Computed values

| Compound | Space group | Case | Theory | Remark | Result | experimental value |
|---|---|---|---|---|---|---|
| Cl2CrGaS2 | - | 2D form, using the CrGaS2Br2 cell parameters | r2SCAN | doubtful | ionization potential (IP) 6.77 eV | - |
| intermetallic Pt4AgCuIn2 | P4/mmm | - | LDA | - | a 4.020 angstrom; cell length c 7.578 angstrom; mass density 16.02 g/cm^3; nearest-neighbor distance averaged over all atoms 2.738 angstrom | - |
| Mo3NbS4Se4 | P3m1 | - | PBE+D3(BJ) | - | a 3.242 angstrom; cell length c 24.71 angstrom; mass density 6.091 g/cm^3; nearest-neighbor distance averaged over all atoms 2.470 angstrom; min. Nb–1NN distance 2.560 angstrom; longest Nb–neighbour distance in the first coordination sphere 2.564 angstrom | - |
| ordered Zr1.5Ti0.5N | Pm | +2.4% (010) biaxial strain | PBEsol | - | DOS near EF (about ±0.4 eV) 0.551 states/eV per atom; elastic strain energy 19.54 meV per atom; mean in-plane normal stress in the tension-positive convention 8.515 GPa | - |
| intermetallic W2RuFe3 | Ama2 | biaxially strained by +1% in the (010) plane, cell otherwise fixed | PBEsol | doubtful | nearest-neighbor distance averaged over all atoms 2.466 angstrom; min. W–1NN distance 2.741 angstrom; longest W–neighbour distance in the first coordination sphere 2.949 angstrom | - |
| CrPtS4 | P2/m | +3% biaxial strain in the (100) plane | rVV10 | - | longest Cr–neighbour distance in the first coordination sphere 2.431 angstrom; relative change in the (100) interplanar spacing -2.973 % | - |
| trilithium arsenate (Li3AsO4) | Pmn2_1 | - | PBEsol | - | volume 10.4 Å³ per atom | - |
| HfTiMo2Si4 (hafnium titanium molybdenum silicide) | Pm | - | PET-OMat-S (machine-learned potential) | - | volume 15.0 Å³ per atom | - |
| BaNi2As2 (barium nickel arsenide) | C2/m | - | PET-OMat-S (machine-learned potential) | - | ΔHf -0.64 eV per atom | - |
| intermetallic PdFe | Pm-3m | - | PBEsol | not the ground state; without LO-TO splitting | highest-frequency Γ mode without LO–TO splitting 185 cm^-1 | - |
| InAl2Sb3 (indium aluminum antimonide) | P1 | - | PBE | doubtful: it relaxed to a cell whose proportions differ from the given one's by over 8% | volume 32.1 Å³ per atom | - |
| ordered ZnS0.5Te0.5 | P3m1 | - | PBE | - | volume 24.7 Å³ per atom | - |
| MnGaAlS4 (manganese gallium aluminum sulfide) | - | 2D form | PBE | not the ground state | a 3.694 angstrom; nearest-neighbor distance averaged over all atoms 2.323 angstrom; vertical height h between the lowest and highest atoms 9.182 angstrom; min. Al–1NN distance 2.201 angstrom; longest Al–neighbour distance in the first coordination sphere 2.340 angstrom | - |
| CuSbTe2 | R3m | at 4 GPa | r2SCAN | - | DOS near EF (about ±0.2 eV) 0.520 states/eV per atom; Fermi velocity averaged over the Fermi surface 6.908 10⁵ m/s | - |
| C2Ge2Si3Zr | P3m1 | - | rev-vdW-DF2 | - | DOS near EF (about ±0.2 eV) 0.302 states/eV per atom | - |
| Hf2ZrTiO8 (hafnium zirconium titanium oxide) | R3m | under an applied pressure of 8 GPa | PET-OMAD-S (machine-learned potential) | - | volume 10.0 Å³ per atom | - |
| RbNbN2 (rubidium niobium nitride) | R-3m | - | PBE | - | hole effective mass mh* harmonically averaged over directions 0.315 m_0; shear modulus (VRH average) 81.80 GPa; VRH-averaged elastic modulus E 200.7 GPa; elastic constant C11 313.2 GPa; elastic constant C12 70.15 GPa | - |
| C5Si4Ti | R3m | +1% (0001) biaxial strain | PBEsol | - | conduction-band effective mass 0.91 m_0 | - |
| HfTiNb2N4 (hafnium titanium niobium nitride) | P2/m | - | r2SCAN | - | ΔHf -1.59 eV per atom | - |
| wurtzite SiGe | P63mc | - | RPBE | - | ΔHf 0.06 eV per atom | - |
| thortveitite-type magnesium diarsenate | - | - | PBEsol | - | volume 12.1 Å³ per atom | volume 11.77 Å³/atom (diffraction) |
| ordered Ge0.25Si0.75O2 | C2/m | +0.75% (010) biaxial strain | PBE | - | volume 8.5 Å³ per atom | - |
| lead difluoride (PbF2) | P4_2/mnm | under an applied pressure of 2.5 GPa | PBE+D3(BJ) | - | calculated Eg^dir 3.744 eV | PbF2 (Fm-3m) at ambient pressure: band gap 5.84 eV (298 K, reflectance) |
| intermetallic HgLi5 | P-6m2 | - | PET-OMAD-S (machine-learned potential) | - | ΔHf -0.10 eV per atom | - |